DFT results

Li<sub>2</sub>NbSe<sub>2</sub> in P-4m2, no. 115, P-4m2-ordered, unlike-pair fraction 67% by r²SCAN => density of states N(E) averaged over approximately E<sub>F</sub> ± 0.4 eV 0.820 states/eV per atom
Zn<sub>6</sub>SeTe<sub>5</sub> in P3m1, no. 156, +2% strain applied along the [1-100] axis by PET-OMAD-S+D3(BJ) (machine-learned potential) => cell volume per atom 26.3 Å³ per atom
NbMoSe2Te2 in P3m1 by vdW-DF-cx => density of states N(E) averaged over approximately E<sub>F</sub> ± 0.2 eV 0.576 states/eV per atom
rhombohedral DyCo2Ni in R-3m by PBE => formation energy from the elements -0.26 eV/atom
2H-GaSb by PET-OMAD-S (machine-learned potential) => isotropic shear modulus μ (Hill approximation) 26.39 GPa, isotropic Young's modulus in the Voigt–Reuss–Hill (VRH) scheme 66.85 GPa, elastic stiffness c11 85.10 GPa, elastic stiffness c12 34.03 GPa, elastic stiffness c13 22.76 GPa, elastic stiffness c33 99.85 GPa; vs experiment: GaSb (F-43m): shear modulus = 34.2 GPa (isotropic average of measured elastic constants); GaSb (sphalerite, F-43m): Young's modulus = 76 GPa
Ta2NbWO8 in Imm2, -0.8% biaxial strain in the (001) plane by PET-MAD-S 1.6 (machine-learned potential) => energy relative to the unstrained structure 1.886 meV atom⁻¹, direction-averaged in-plane stress σ<sub>ip</sub> (positive for tension) -3.276 GPa
W<sub>2</sub>ReO<sub>9</sub> in Cmmm, no. 65 by PET-OMat-S (machine-learned potential) => cell volume per atom 14.2 Å³ per atom
AgInTe<sub>2</sub> in R3m, no. 160, biaxially strained by -0.8% in the (11-20) plane by vdW-DF-cx => cell volume per atom 33.5 Å³ per atom; vs experiment: unstrained AgInTe2 (I-42d): volume = 33.02 Å³/atom (diffraction)
HfZr in P-6m2, no. 187, P = 3 GPa by TPSS => density of states N(E) averaged over approximately E<sub>F</sub> ± 0.2 eV 0.858 states/eV per atom, mean Fermi speed 3.156 10⁵ m/s
WMoTe<sub>4</sub>, isolated sheet by SCAN => ionization potential 4.88 eV
TiVO<sub>4</sub> in Cmmm, no. 65, biaxially strained by -0.8% in the (100) plane by PBE => net magnetization 0.17 μB/atom
WReS<sub>4</sub> in P-6m2, no. 187 by rev-vdW-DF2 => net magnetization 0.08 μB/atom
CoBi2GeO6 in R3 by LDA => net magnetization 0.30 μB/atom
GeSb<sub>2</sub>S<sub>4</sub> in I-4m2, no. 119 by MACE-MPA-0 (machine-learned potential) => formation energy from the elements -0.14 eV/atom
MoWO<sub>5</sub> in Amm2, no. 38 by PET-OMAD-S (machine-learned potential) => cell volume per atom 13.1 Å³ per atom
Li2NiAs2O7 in Imma by PBE+U => net magnetization 0.00 μB/atom